Computed values

crystal, symmetry, functional, result, experiment
Rb3NbTe4, Cmc21, r²SCAN+rVV10, magnetic moment 0.00 μB/atom, -
Li3HSe, P63/mmc, the Bethe-Salpeter equation (on r²SCAN's bands), S_1 exciton binding energy (BSE) 0.305 eV; energy spacing from the lowest singlet exciton (S_1) to the first nondark one 0.000 meV, -
LaSBr, Pnma, DFT (r2SCAN), calculated energy band gap 2.95 eV, -
PdGa2Cl6, Fm-3m, r²SCAN+rVV10, "largest principal effective mass of holes 2.11 m_0; energy separation to the next band at the valence band maximum 0.08 eV; minimum CB to CB+1 separation ΔE_min around the CBM 1.02 eV; minimum splitting between the top two valence bands near the VBM 0.00 eV; maximum electron or hole effective mass over all directions 2.11 m_0; DOS effective mass (electron or hole, whichever is larger) 10.69 m_0", -
LaRu2Si2, I4/mmm, DFT (r2SCAN), "line resistivity at 8 nm linewidth and 300 K (square cross-section, r2SCAN) 20.6 uOhm cm", -
Y2MgGa2, P4/mbm, DFT (r2SCAN), V/N 23.3 A^3/atom, -
Sr3Sc2O5I2, Cmcm, DFT (r2SCAN), density 4.68 g/cc; E_compound − E_competing phases 2 meV/atom; crystal binding energy relative to isolated atoms 5.64 eV per atom, -
LaOsPtSi2, I-4m2, r²SCAN+rVV10, density 10.88 g/cc; crystal binding energy relative to isolated atoms 6.66 eV per atom; density of states at the Fermi level 0.318 per eV per atom, -
BeIBr, Pmm2, r²SCAN+rVV10, magnetic moment 0.00 μB/atom, -
SrSbO2Cl, Cmcm, r²SCAN+rVV10, calculated E_g (direct) 3.67 eV, -
AcTeBr, P21/c, DFT (r2SCAN), calculated Kane energy E_P of the lowest direct interband transition 0.14 eV, -
PbAs3, R-3m, linear response in PBEsol, total EPC strength 0.39, -
Ga3SbP2, Imm2, hybrid DFT (HSE06), calculated E_g (direct) 1.43 eV; density 4.74 g/cc; E_compound − E_competing phases 48 meV/atom, "Ga3SbP2 (alloy, F-43m): band gap = 1.7 eV (film, spectroscopic ellipsometry)"
anti-CdI2-type Ta2C, -, DFT (r2SCAN), "line resistivity at 8 nm linewidth and 300 K (square cross-section, r2SCAN) 39.2 uOhm cm", -
CaCdIn2, P4/mmm, DFT (r2SCAN), density 6.32 g/cc; E_compound − E_competing phases 84 meV/atom; crystal binding energy relative to isolated atoms 2.35 eV per atom; density of states at the Fermi level 0.49 per eV per atom, -
beta-Mg3As2, P-3m1, "r²SCAN, averaged at 300 K", direction-averaged hole mass 0.33 m_0, -